Simulation summary

## Ti<sub>2</sub>BiScO<sub>6</sub> (space group No. 146)
PBE results
density of states within about 0.2 eV of the Fermi level: 0.535 states/eV per atom

## WO<sub>2</sub>Br (space group No. 123)
PET-OMat-S (machine-learned potential) results
volume: 20.2 Å³/atom

## rhombohedral LaGaO3 (space group R-3c), +0.75% biaxial strain in the (0001) plane
PBEsol results
lattice constant a: 5.568 Å
lattice constant c: 13.21 Å
density: 7.211 g/cm³
mean distance to the nearest neighbour: 2.069 Å
shortest distance from La to its first shell of neighbours: 2.405 Å
longest distance from La to its first shell of neighbours: 2.405 Å
experimental value: unstrained LaGaO3 (high-temperature, LaAlO3 type, R-3c): a = 5.579, c = 13.54 Å (high-temperature phase, hexagonal axes); unstrained LaGaO3 (perovskite, Pnma): density 7.208 g/cm³ (from unit-cell volume)

## TiGe (space group No. 216), under 4 GPa
PBE results
remark: doubtful: the gap is so narrow that the bands may be crossed or inverted
theoretical band gap: 0.10 eV

## CLYC (cesium lithium yttrium chloride), under 3 GPa
PBE results
remark: without LO-TO splitting
highest zone-center phonon: 300 cm-1

## antimony (space group No. 221)
PBE results
density of states at the Fermi level: 0.492 states/eV per atom
mean Fermi velocity: 15.90 10⁵ m/s

## ordered GaAs<sub>0.625</sub>Sb<sub>0.375</sub> (space group No. 8)
PET-OMAD-S (machine-learned potential) results
bulk modulus: 56 GPa

## calcite-type ferric borate
PBEsol results
remark: not the ground state; without LO-TO splitting
highest zone-center phonon: 1182 cm-1

## ordered W<sub>0.5</sub>Mo<sub>0.5</sub>Se<sub>2</sub> (space group No. 51), (001) biaxial strain, ε = +0.5%
PBE+D3(BJ) results
longest distance from Mo to its first shell of neighbours: 2.531 Å
strain normal to the (001) plane: -0.132 %

## cubic BaSnO3 (space group Pm-3m), -1.5% uniaxial strain along [001]
PBE0@PBE results
theoretical band gap: 2.82 eV
experimental value: unstrained BaSnO3 (cubic perovskite, Pm-3m): band gap 2.95 eV (single crystal, optical transmission)

## WZn<sub>6</sub>O<sub>8</sub> (space group No. 225), under 8 GPa
HSE03 results
theoretical band gap: 0.00 eV

## Ag<sub>3</sub>Li (space group No. 221)
r²SCAN results
volume: 16.5 Å³/atom